DFT results

| compound | space group | case | expt. | functional | remark | volume per atom [A^3/atom] |
|---|---|---|---|---|---|---|
| Ba2TiNbO6 | #123 | - | - | N12 | - | 13.0 |
| MnFe4Pt3 | Pm | -1% biaxial strain in the (001) plane | - | SevenNet-0 (machine-learned potential) | - | 12.7 |
| AuSn5Sb4 | #139 | - | - | PBEsol | - | 27.0 |
| Cd8SeTe7 | #25 | - | - | r2SCAN | doubtful: two programs disagree under PBEsol | 34.4 |
| H6VO3F3 | #160 | at 3 GPa | - | PBEsol | - | 8.3 |
| La2Ir3RhGe4 | #115 | - | - | r2SCAN+rVV10 | - | 18.6 |
| C14H10N2 | #14 | at 2 GPa | C14H10N2 (P21/c) at ambient pressure: volume 9.51 Å³/atom (296 K, diffraction) | rVV10 | - | 8.2 |
| BaBi2O4 | #166 | - | - | r2SCAN+D3(BJ) | - | 20.3 |